Crystal  Space group  Case  experiment  Theory  Remark  net spin moment [Bohr magnetons per atom]
tetragonal Mn2CoPd  #123  -  -  DFT-LDA  -  2.18
VSnS2Se2  -  sheet, -0.75% uniaxial strain in its plane, at right angles to a shortest lattice vector  -  DFT (PBE)  -  0.13
VPtS4  P2/m  -  -  LDA (VWN)  -  0.18
monoclinic Hf2CrN3  #12  C2/m order  -  DFT-LDA  -  0.19
rhombohedral CoO  #160  -  -  DFT (PBEsol)  doubtful: the cell's symmetry or starting geometry may have kept it from a lower structure  0.00
TiNbO4  I-4m2  -  -  DFT (PBE)  -  0.10
orthorhombic KCrVO5  #31  -  -  r2SCAN meta-GGA  -  0.25
Ba3NiRuO6  C2/c  -  -  r2SCAN meta-GGA  -  0.00
alpha-Co  #194  +3.6% biaxial strain in the (0001) plane, other dimensions held  unstrained Co (hexagonal, P63/mmc): saturation moment per atom 1.71 μB (low temperature)  DFT (PBEsol)  -  1.62
cubic MnTe  #225  -  -  SCAN  not the ground state  2.46
RuAu4  R-3m  +0.75% biaxial strain in the (0001) plane  -  DFT (PBE)  -  0.21
stannite Cu2MnSnS4  I-42m  +1% biaxial strain in the (110) plane  unstrained Cu2MnSnS4 (I-42m): saturation moment per atom 0.5875 μB (in a saturating field, 1.4 K, vibrating-sample magnetometry)  DFT (PBEsol)  -  0.60